Computed values

Compound & Space group & Case & Method & Remark & Result & expt. \\
\hline
SnIn$_{2}$STe$_{2}$ & No. 156 & - & LDA (VWN) & doubtful & density of states within about 0.2 eV of the Fermi level 0.455 states/eV per atom & - \\
Sc4PtNi2Al & R-3m & -0.5% biaxial strain in the (0001) plane & HSE06 hybrid DFT & - & density of states within about 0.2 eV of the Fermi level 0.499 states/eV per atom; energy relative to the unstrained cell 0.545 meV/atom; mean in-plane stress, positive in tension -0.984 GPa & - \\
HgPd$_{2}$Sc$_{3}$ & No. 123 & on the lattice of Sc3Cu2Hg & DFT (PBEsol) & doubtful & density of states within about 0.2 eV of the Fermi level 0.825 states/eV per atom & - \\
MoSi2 & P4/mmm & - & WC & - & density of states within about 0.2 eV of the Fermi level 0.645 states/eV per atom; mean Fermi velocity 3.181 10⁵ m/s & - \\
AlB2-type chromium diboride & - & -1.5% biaxial strain in the (0001) plane & BEEF-vdW & - & density of states within about 0.2 eV of the Fermi level 0.656 states/eV per atom; mean Fermi velocity 3.203 10⁵ m/s; spin polarisation near the Fermi level 35.35 %; largest spin moment on one atom 1.114 μB; magnetocrystalline anisotropy (positive for an easy axis) 0.024 meV/atom; magnetocrystalline anisotropy per volume (positive for an easy axis) 0.509 MJ/m³ & CrB2 (P6/mmm): ordered moment 0.5 μB (for Cr, in a cycloidal order, by neutron scattering, on a very thin sample) \\
BiSc$_{4}$Se$_{3}$ & No. 47 & - & r2SCAN meta-GGA & - & density of states within about 0.2 eV of the Fermi level 0.561 states/eV per atom & - \\
AuSn4InSb4 & P2 & at 1.5 GPa & DFT (PBEsol) & - & density of states within about 0.2 eV of the Fermi level 0.487 states/eV per atom & - \\
CoNi & P4/nmm & - & HSE06 hybrid DFT & - & density of states within about 0.2 eV of the Fermi level 0.442 states/eV per atom; spin polarisation near the Fermi level -58.08 %; largest spin moment on one atom 2.070 μB & CoNi (Fm-3m): ordered moment 1.8 μB (for Co, neutron diffraction) \\
Pt$_{7}$Co$_{2}$ & No. 69 & - & WC & - & density of states within about 0.2 eV of the Fermi level 1.041 states/eV per atom; spin polarisation near the Fermi level -33.89 %; largest spin moment on one atom 2.028 μB & - \\
WZnN$_{2}$ & No. 186 & - & PBEsol+SOC & - & density of states within about 0.2 eV of the Fermi level 0.040 states/eV per atom & - \\
FeRuSr$_{2}$O$_{6}$ & No. 12 & -0.5% uniaxial strain along [100] & BEEF-vdW & - & density of states within about 0.2 eV of the Fermi level 0.535 states/eV per atom; spin polarisation near the Fermi level 56.50 % & - \\
Ag$_{5}$ZrLu$_{4}$ & No. 123 & +3.6% shear strain between [001] and [110] & r²SCAN+SOC & - & density of states within about 0.2 eV of the Fermi level 0.754 states/eV per atom & - \\